Simulation summary

compound	space group	functional	result	measured
Cs2 I6 Ir1 Li1	Fm-3m, cubic	r²SCAN	net moment 0.00 μB per atom	-
low-cristobalite GaPO4	-	HSE06	theoretical least direct gap 6.62 eV	GaPO4 (P3121): band gap = 7.1 eV